Simulation summary

We ran RPBE on Cs2HfMgBr6 [P-3m1] and found that its wavenumber of the lowest-lying optical phonon at the Brillouin zone centre (negative if imaginary) is -68.96 1/cm. We ran DFT (PBE) on trigonal InGaPAs [P3m1] and found that its wavenumber of the lowest-lying optical phonon at the Brillouin zone centre (negative if imaginary) is 52.77 1/cm. When rhombohedral lithium bismuth chloride (LiBiCl₆) [R-3] (uniaxial strain ∥ [0001]: +2%) is calculated with PET-OMat-S (machine-learned potential), the wavenumber of the lowest-lying optical phonon at the Brillouin zone centre (negative if imaginary) is -25.76 1/cm. When a free-standing 2D crystal of tin oxide (SnO) is calculated with DFT (r2SCAN), the wavenumber of the lowest-lying optical phonon at the Brillouin zone centre (negative if imaginary) is 112.8 1/cm. When monoclinic magnesium copper oxide (MgCu₅O₆) [Cm] is calculated with MACE-MPA-0 (machine-learned potential), the wavenumber of the lowest-lying optical phonon at the Brillouin zone centre (negative if imaginary) is 51.54 1/cm. We ran PBE+D3(BJ) on monoclinic AsPSe₃ [C2/m] and found that its wavenumber of the lowest-lying optical phonon at the Brillouin zone centre (negative if imaginary) is 57.06 1/cm. When cubic CsSb₂Se₆ [Fd-3m] is calculated with SevenNet-0 (machine-learned potential), the wavenumber of the lowest-lying optical phonon at the Brillouin zone centre (negative if imaginary) is -46.19 1/cm. When trigonal Si₃As₄ [P31c] (under biaxial strain of -3.6% in the (0001) plane) is calculated with DFT (PBEsol), the wavenumber of the lowest-lying optical phonon at the Brillouin zone centre (negative if imaginary) is 42.35 1/cm. When CuPt-ordered InGaP2 [R3m] (at 4.5 GPa) is calculated with DFT (PBEsol), the wavenumber of the lowest-lying optical phonon at the Brillouin zone centre (negative if imaginary) is 55.77 1/cm. When GaAlAs2 [P3m1] (+2% biaxial strain in the (0001) plane) is calculated with GFN1-xTB (tight binding), the wavenumber of the lowest-lying optical phonon at the Brillouin zone centre (negative if imaginary) is 45.93 1/cm. We ran PET-MAD-S 1.6 (machine-learned potential) on rhombohedral Bi ((0001) in-plane biaxial strain of +1.5%, no out-of-plane cell relaxation) and found that its wavenumber of the lowest-lying optical phonon at the Brillouin zone centre (negative if imaginary) is 82.46 1/cm. When Cd3GaN [Pm-3m] is calculated with PET-OMAD-S (machine-learned potential), the wavenumber of the lowest-lying optical phonon at the Brillouin zone centre (negative if imaginary) is 15.54 1/cm. We ran DFT (PBEsol) on A-type Lu₂O₃ [P-3m1] and found that its wavenumber of the lowest-lying optical phonon at the Brillouin zone centre (negative if imaginary) is 100.9 1/cm, its mean high-frequency relative permittivity is 4.634, its static refractive index n(0) averaged over directions is 2.153 and its ne − no is -0.035. Experiment gives Lu2O3 (Ia-3) an electronic permittivity of 4 and a refractive index of 1.9349 (single crystal, at 589.3 nm, small-prism refractometry). We ran DFT (PBEsol) on cubic PbTiO₃ (initialized in Pm-3m symmetry) and found that its wavenumber of the lowest-lying optical phonon at the Brillouin zone centre (negative if imaginary) is -147.0 1/cm and its mean high-frequency relative permittivity is 8.634. As measured, PbTiO3 (P4mm) has an electronic permittivity of 7 (300 K). We ran DFT (r2SCAN) on Fe3Au [Pm-3m] and found that its wavenumber of the lowest-lying optical phonon at the Brillouin zone centre (negative if imaginary) is 110.5 1/cm. We ran DFT (PBEsol) on hexagonal magnesium telluride (MgTe) [P6₃mc] and found that its wavenumber of the lowest-lying optical phonon at the Brillouin zone centre (negative if imaginary) is 28.60 1/cm. When gallium phosphide (GaP) (under biaxial strain of -2% in the (001) plane) is calculated with PET-OMat-S (machine-learned potential), the wavenumber of the lowest-lying optical phonon at the Brillouin zone centre (negative if imaginary) is 353.9 1/cm. We ran DFT (r2SCAN) on Ti2Pt2SiGe [P-4m2] and found that its wavenumber of the lowest-lying optical phonon at the Brillouin zone centre (negative if imaginary) is 114.8 1/cm. We ran PET-MAD-S 1.6 (machine-learned potential) on Cs2IBr [P4/mmm] and found that its wavenumber of the lowest-lying optical phonon at the Brillouin zone centre (negative if imaginary) is 39.59 1/cm. We ran MACE-MPA-0 (machine-learned potential) on Zn3CS [Pmmm] (remark: doubtful: it relaxed to a cell whose proportions differ from the given one's by over 8%) and found that its wavenumber of the lowest-lying optical phonon at the Brillouin zone centre (negative if imaginary) is -41.82 1/cm. When 1T-TiTe2 [P-3m1] is calculated with PBE+D3(BJ), the wavenumber of the lowest-lying optical phonon at the Brillouin zone centre (negative if imaginary) is 102.0 1/cm. We ran WC on γ-TiH [P4₂/mmc] (under biaxial strain of +2.4% in the (001) plane) and found that its wavenumber of the lowest-lying optical phonon at the Brillouin zone centre (negative if imaginary) is 199.2 1/cm. We ran PBE+D3(BJ) on 2H-WSe₂ (under +1.5% shear between [1-100] and [0001]) and found that its wavenumber of the lowest-lying optical phonon at the Brillouin zone centre (negative if imaginary) is 25.53 1/cm, its mean high-frequency relative permittivity is 13.09 and its static refractive index n(0) averaged over directions is 3.618. In the lab, unstrained WSe2 (P63/mmc) shows a refractive index of 4.5 (at 589 nm, only one index listed). We ran DFT (PBEsol) on cubic calcium titanium oxide (Ca₆TiO₈) [Fm-3m] and found that its wavenumber of the lowest-lying optical phonon at the Brillouin zone centre (negative if imaginary) is 127.5 1/cm and its mean high-frequency relative permittivity is 3.891. When orthorhombic yttrium tantalum oxide (YTaO₄) [Cmmm] is calculated with DFT (PBE), the wavenumber of the lowest-lying optical phonon at the Brillouin zone centre (negative if imaginary) is -128.3 1/cm and the mean high-frequency relative permittivity is 4.830. We ran vdW-DF2 on gallium antimonide (GaSb) (under biaxial strain of +3% in the (001) plane) and found that its wavenumber of the lowest-lying optical phonon at the Brillouin zone centre (negative if imaginary) is 168.3 1/cm. When WTa2 [P-3m1] is calculated with PET-OMat-S (machine-learned potential), the wavenumber of the lowest-lying optical phonon at the Brillouin zone centre (negative if imaginary) is 110.8 1/cm. When orthorhombic indium gallium arsenide (InGa₂As₃) [Imm2] (+4.5% [001] uniaxial strain, lateral dimensions fixed) is calculated with SevenNet-0 (machine-learned potential), the wavenumber of the lowest-lying optical phonon at the Brillouin zone centre (negative if imaginary) is 63.69 1/cm. We ran PET-MAD-S 1.6 (machine-learned potential) on tetragonal Na₄SSe [P4/mmm] (under biaxial strain of +2% in the (001) plane) and found that its wavenumber of the lowest-lying optical phonon at the Brillouin zone centre (negative if imaginary) is 111.7 1/cm. We ran EAM (force field) on rhombohedral intermetallic PtCo₅Al₂ [R-3m] and found that its wavenumber of the lowest-lying optical phonon at the Brillouin zone centre (negative if imaginary) is 90.19 1/cm. When trigonal Zn₂SeTe [P3m1] ((11-20) in-plane biaxial strain of -1.5%, no out-of-plane cell relaxation) is calculated with Stillinger-Weber (force field), the wavenumber of the lowest-lying optical phonon at the Brillouin zone centre (negative if imaginary) is 76.26 1/cm. We ran DFT (r2SCAN) on InGaAs2N4 [P3m1] and found that its wavenumber of the lowest-lying optical phonon at the Brillouin zone centre (negative if imaginary) is 76.97 1/cm.